According to r2SCAN, α-Al₄SiC₄ ((0001) in-plane biaxial strain of -1%) has a theoretical lowest direct band-gap energy E_dir of 2.150 eV. In the lab, unstrained Al4SiC4 (hexagonal wurtzite-type Al4SiC4, P63mc) shows a smallest direct gap of 3.2 eV (phase modulated spectroscopic ellipsometry).
According to r2SCAN, Mg1 Y2 [No. 139] (at the lattice parameters of MgLa₂) has a theoretical band gap of 0.00 eV.
At the rVV10 level, La3 Se4 [No. 166] shows a c33 of 41.45 GPa, a c44 of 7.10 GPa and a Poisson's ratio (Hill) of 0.337.
At the HSE06 level, Cr4MoN3 [P63/mmc] (remark: not the ground state; doubtful) shows a magnetization M of 1.25 μB per atom.
According to HSE06+D3, BCl3 [P63/m] (at 8 GPa) has a theoretical lowest direct band-gap energy E_dir of 5.544 eV, a Voigt–Reuss–Hill shear modulus of 19.84 GPa, an E_Hill of 51.69 GPa, a c11 of 87.07 GPa, a c12 of 26.87 GPa and a c13 of 25.57 GPa.
At the WC level, Bi1 O8 Sb1 Sr1 Zr1 [No. 8] shows a hole effective mass m_h* harmonically averaged over directions of 2.597 m_e.
According to r2SCAN, Ti2CuAl4 [R-3m] has a V/N of 15.4 Å³/atom.
According to PET-OMat-S (machine-learned potential), Co4 In3 Sn3 [No. 13] has a compression modulus of 104 GPa.
At the PBEsol level, Co3 Fe4 Pt2 [No. 44] shows a heat of formation of -0.04 eV/atom.
At the HSE06 level, Au1 Ba4 Rh1 [No. 12] shows a density of electronic states g(E) within roughly 0.2 eV on either side of the Fermi level of 0.491 states/eV per atom.
At the r2SCAN level, Br6 Mn1 Ti1 [No. 148] shows a density of 4.446 g/cm3, a mean nearest-neighbour distance of 2.540 Å, a lattice parameter a of 6.523 Å, a cell parameter along the c axis of 17.70 Å and an average nearest-neighbor distance at the 2-coordinate Br site of 2.598 Å.
At the rVV10 level, In2Al5GaTe4S4 [Cm] (+2.4% biaxial strain in the (100) plane) shows a V/N of 28.6 Å³/atom.
According to PET-OMat-S (machine-learned potential), Ag4 Mg1 Ni1 S8 Si2 [No. 38] has a Voigt–Reuss–Hill shear modulus of 19.06 GPa, an E_Hill of 51.17 GPa, a Poisson's ratio (Hill) of 0.342, an aggregate compressional wave velocity V_P of 4.420 km/s, an isotropic aggregate V_S of 2.164 km/s and a Debye temperature (elastic) of 261.9 K.
According to r2SCAN, Cu4 Mg1 Mn1 Zn2 [No. 123] has a V/N of 13.2 Å³/atom.
At the vdW-DF2 level, Cu1 In4 Pd2 [No. 12] (at a pressure of 1 GPa) shows a density of electronic states g(E) within roughly 0.2 eV on either side of the Fermi level of 0.356 states/eV per atom.
At the PBEsol level, Li1 O6 Ru1 Y2 [No. 12] shows a magnetization M of 0.30 μB per atom.
According to PBEsol, TiPtO4 [P2/m] has a compression modulus of 248 GPa.
At the SevenNet-l3i5 (machine-learned potential) level, Sr2Ir4CuSb3 [P-4m2] shows a V/N of 21.2 Å³/atom.
According to r2SCAN, Co5 Ni3 [No. 65] (uniaxially strained by +0.75% along [100]) has a d_max from Ni to its first coordination shell of 2.495 Å and a strain averaged over the two transverse directions of -0.333 %.
At the r2SCAN level, Al2 In1 O6 Sc1 [No. 8] (at the lattice parameters of InGaAl₂O₆) (remark: without LO-TO splitting) shows a highest-frequency Γ mode without LO–TO splitting of 793 1/cm.
According to PBEsol, Cd1 Cl6 Mn1 Na2 [No. 146] has a heat of formation of -1.37 eV/atom.
At the PBEsol level, BaMgAg2Ta2O8 [P-3] shows a V/N of 14.4 Å³/atom.
According to HSE06, Y6NbSe12 [R-3] has a density of electronic states g(E) within roughly 0.4 eV on either side of the Fermi level of 0.419 states/eV per atom.
At the evGW0@r2SCAN level, N8 Si3 Sn3 [No. 5] (uniaxial strain ∥ [001]: +1.5%, transverse dimensions constant) shows a theoretical band gap of 2.85 eV.
At the PBEsol level, Ag1 Ga1 Hg2 Te4 [No. 121] ((001) in-plane biaxial strain of -1.5%) shows a V/N of 31.8 Å³/atom.
According to rev-vdW-DF2, Ca1 Cl3 Li1 [No. 36] (+1.12% shear deformation between [001] and [010]) has an elastic strain energy of 0.123 meV atom⁻¹ and a tangential stress of 0.159 GPa.
At the HSE06 level, Cs1 Fe1 Mn1 O6 [No. 162] (remark: not the ground state; doubtful) shows a magnetization M of 0.55 μB per atom.
At the PET-OMat-S+D3(BJ) (machine-learned potential) level, Zn5STe4 [Imm2] (remark: without LO-TO splitting) shows a highest-frequency Γ mode without LO–TO splitting of 295 1/cm.
According to r2SCAN+SOC, Al2 Ga2 Lu3 N7 [No. 160] (remark: doubtful: it includes the strain energy of another functional's geometry) has a heat of formation of -1.19 eV/atom.
At the PBEsol level, Ge3 S5 Sn2 [No. 71] shows a V/N of 20.9 Å³/atom.
According to r2SCAN-L, Cr1 Ge1 Mn1 V1 [No. 216] (uniaxially strained by -2.4% along [110]) (remark: doubtful) has a magnetization M of 0.50 μB per atom.
According to HSE06, HfNi5 [Cmmm] has a density of electronic states g(E) within roughly 0.2 eV on either side of the Fermi level of 0.391 states/eV per atom.